First-principles data

| formula | symmetry | case | theory | remark | result | lab value |
|---|---|---|---|---|---|---|
| Zn2Y2Cu2As3P | Cm, #8 | - | hybrid DFT (HSE06) | - | calculated Eg (direct) 0.534 eV; hole effective mass (harmonic mean over directions) 0.181 mₑ | - |
| CdHgZn2Te4 | R3m, #160 | - | hybrid DFT (HSE06) | - | calculated Eg (direct) 1.068 eV | - |
| RbAu2PSe4 | I222, #23 | - | r²SCAN+rVV10 | - | calculated Eg (direct) 1.194 eV | - |
| Cd2Be2STe3 | P3m1, #156 | - | HLE16 | - | calculated Eg (direct) 1.428 eV | - |
| Sr3CaBr8 | I4/mmm, #139 | - | r²SCAN+D3(BJ)-ATM | - | calculated Eg (direct) 4.704 eV | - |
| Mg4ZnS3Se2 | R3m, #160 | biaxially strained by -1% in the (0001) plane | DFT (PBEsol) | - | calculated Eg (direct) 2.131 eV | - |
| In2BAs2Sb | Imm2 | - | GW (G₀W₀@r²SCAN) | - | calculated Eg (direct) 0.686 eV | - |
| TlInCl3 | R3, #146 | - | DD-r²SCANH | - | calculated Eg (direct) 3.981 eV | - |
| 2H-ScCuO2 | - | - | DD-r²SCANH | - | calculated Eg (direct) 4.156 eV | ScCuO2 (3-layer polytype, R-3m): optical gap 3.88 eV (powder, UV-vis absorption spectra) |
| HfGeO4 | I41/a | -1.2% uniaxial strain along [100] | hybrid DFT (HSE06) | - | calculated Eg (direct) 6.357 eV | - |
| LaInTe2 | R3m, #160 | uniaxially strained by -2% along [11-20] | SCAN0 | - | calculated Eg (direct) 2.731 eV | - |
| Ba4P2IBr | P2/m, #10 | - | DFT (r2SCAN) | - | calculated Eg (direct) 1.508 eV | - |
| Sn4Se3Te | R-3m, #166 | in the unit cell of Pb4Se3Te | HISS | - | calculated Eg (direct) 0.194 eV | - |
| RbAgAu2Se2 | C2/m | - | DFT (LDA) | - | calculated Eg (direct) 1.520 eV | - |
| BCl | P42/nmc, #137 | under 1 GPa pressure | DD-RSH-CAM | - | calculated Eg (direct) 5.915 eV | - |
| Cd2Hg2SSe3 | P3m1, #156 | - | DFT (r2SCAN) | doubtful: the gap is so narrow that the bands may be crossed or inverted | calculated Eg (direct) 0.083 eV | - |
| Mg2CdZn2Se5 | R3m, #160 | in the unit cell of Mg2CdZn2S5 | PBEsol0 | - | calculated Eg (direct) 3.365 eV | - |
| rock-salt CaO | - | [110]–[001] shear strain: +1.5% | hybrid DFT (HSE06) | - | calculated Eg (direct) 5.655 eV | unstrained CaO (NaCl type, Fm-3m): smallest direct gap 6.88 eV (single crystal, 2 K, direct gap at X point) |
| Li2Sr2PSb | P-6m2, #187 | in the unit cell of Li2Sr2PAs | hybrid DFT (HSE06) | - | calculated Eg (direct) 1.635 eV | - |
| CsMgZn3As3 | Pmm2 | - | r²SCANh | - | calculated Eg (direct) 1.127 eV | - |
| KAlSbH | R3m, #160 | biaxially strained by -1% in the (0001) plane | hybrid DFT (HSE06) | - | calculated Eg (direct) 2.763 eV | - |
| PbZn3SSe3 | Pmm2, #25 | - | vdW-DF3-opt2 | - | calculated Eg (direct) 1.366 eV | - |
| HfTiGe2O8 | I-4, #82 | under 2 GPa pressure | TPSSh | - | calculated Eg (direct) 3.769 eV | - |
| cubic BaZrO3 | - | uniaxially strained by -2% along [001] | QSGW | - | calculated Eg (direct) 5.892 eV | unstrained BaZrO3 (cubic perovskite, Pm-3m): smallest direct gap 4.89 eV (UV-visible transmittance) |